DFT results

MoN (No. 194) | LDA | DOS near EF (about ±0.4 eV): 0.449 states/eV per atom
ε-Ag3Sn, (100) face, film thickness 9.6 Å | r2SCAN | ⟨dNN⟩: 2.931 Å | z_max − z_min of the slab's atomic positions: 7.376 Å | shortest interatomic contact: 2.907 Å
beta-tridymite O2Si (No. 194) | PBEsol (remark: doubtful: it includes the strain energy of another functional's geometry) | formation energy from the elements: -2.9 eV atom⁻¹; vs observed: O2Si (phase not stated): formation enthalpy -217.7 kcal/mol (298 K, crystalline)
Hf2S (No. 194), (10-10) face, film thickness 8.8 Å | PBE | γ_surf: 2.0 J/m²
2H-SiC (P63mc), neutral Li interstitial, under +1.5% of biaxial strain in the (0001) plane, 36-atom cell, C-rich | PBE+D4 (remark: doubtful: it includes the strain energy of another functional's geometry) | ΔEf: 2.7 eV
AuCu (No. 187), (11-20) face, film thickness 4.3 Å | PBE | γ_surf: 1.0 J/m²
In2PAs (I-42d), (110) surface, 8.6 Å film | r2SCAN | EA: 3.9 eV
CGe3 (No. 187), neutral carbon vacancy (V_{C}), 32-atom supercell | r2SCAN | DOS near EF (about ±0.4 eV): 0.155 states/eV per atom
C4Ti3W (No. 166), neutral carbon vacancy (V_{C}) (next to 3 Ti and 3 W), 32-atom supercell | PBEsol | mean outward displacement of first-shell atoms from the defect site: 0.056 Å | maximum atomic displacement in the host lattice: 0.062 Å
PdPtSi (No. 216), silver dopant on a palladium site (Ag_{Pd}), 1-in-8 replacement | MACE-MPA-0 (machine-learned potential) | substitutional energy: 1.5 eV
brezinaite (Cr3S4), (001) face, film thickness 10.8 Å | PBE | ⟨dNN⟩: 2.273 Å | z_max − z_min of the slab's atomic positions: 9.734 Å | shortest interatomic contact: 2.166 Å
CuAu-ordered CuInS2 (No. 115), zinc dopant on a copper site (Zn_{Cu}), 1-in-8 replacement | PBEsol | substitutional energy: 0.1 eV
SrLaSi4 (P2/c) | PBE (remark: doubtful: it includes the strain energy of another functional's geometry) | formation energy from the elements: -0.5 eV atom⁻¹
AlN4Sc2Y (No. 47) | PBE | formation energy from the elements: -1.8 eV atom⁻¹
GeSi3W2 (No. 8), gallium dopant on a germanium site (Ga_{Ge}), x_Ga = 25% | vdW-DF-cx | DOS near EF (about ±0.4 eV): 0.205 states/eV per atom
NiPtSi2 (No. 31), (010) face, film thickness 10.8 Å | r2SCAN | electron work function: 5.0 eV
Al2Ga3InSb6 (No. 8), (010) face, film thickness 6.6 Å | LDA (remark: doubtful: it includes the strain energy of another functional's geometry) | γ_surf: 0.7 J/m²
BiGeSb3Te7 (No. 156) | r2SCAN+rVV10 | calculated maximum bandgap in the neighbourhood of the Fermi energy: 0.210 eV | calculated gap between the highest occupied and lowest unoccupied levels: 0.210 eV
As4C2CaSr (No. 47), sodium dopant on a strontium site (Na_{Sr}), 1-in-4 replacement | LDA | a-axis length: 5.234 Å | lattice parameter b: 5.306 Å | c: 6.939 Å | average nearest-neighbor distance at the 2-coordinate dopant site: 2.566 Å | relative variation of the volume per atom: -2.042 %
AgPS3 (No. 12) | MS2 | me*: 1.69 m_e
BaN2 (C2/c), (010) surface, 6.5 Å film | r2SCAN | electron work function: 1.8 eV
CoNiSi4 (R-3m), (11-20) surface, 3.8 Å film | r2SCAN (remark: doubtful: it includes the strain energy of another functional's geometry) | γ_surf: 1.7 J/m²
CaPd3O4 (Pm-3n), N substituting for O, 1 in 16 | SevenNet-l3i5 (machine-learned potential) | substitutional energy: 2.7 eV
2H-SSeW, atomically thin sheet, layer count 3 | r2SCAN+rVV10 | orientationally averaged effective hole mass (harmonic average): 1.161 m_e
cubic La2O3 (No. 206) | HSEsol | calculated maximum bandgap in the neighbourhood of the Fermi energy: 4.799 eV | calculated gap between the highest occupied and lowest unoccupied levels: 4.799 eV; vs observed: La2O3 (C-form, Ia-3): optical gap 5.6 eV (film, onset of strong absorption, UV absorption edge)
IrNb3 (No. 223), tungsten dopant on a niobium site (W_{Nb}), 1-in-24 replacement | PBEsol | substitutional energy: 0.5 eV
SSeZn2 (No. 26), (010) face, film thickness 20.2 Å | PBE0@PBE (remark: doubtful: differences from other cells or methods may come from unequal k-meshes, smearings or other settings) | calculated min. direct gap: 3.505 eV
BiCdClO2 (No. 11), atomically thin sheet, number of layers: 1 | PBE+D3 | calculated min. direct gap: 3.189 eV
Bi2Se3 (C2/m) | PBE+D3(BJ) | incompressibility: 38 GPa; vs observed: Bi2Se3 (rhombohedral tetradymite, R-3m): bulk modulus 53 GPa (300 K, high-pressure powder XRD)
Bi2SSb2Se2Te3, atomically thin sheet | PBE (remark: doubtful) | ionisation energy: 5.3 eV
rock-salt AlN, (110) face, film thickness 15.7 Å | HSE06 | ionisation energy: 5.4 eV; vs observed: AlN (P63mc): ionisation energy 9.5 eV (air-exposed epitaxial film, unchanged after sputter and anneal, synchrotron ARUPS)
Ti2SiGe (C2/m) | LDA | DOS near EF (about ±0.2 eV): 0.558 states/eV per atom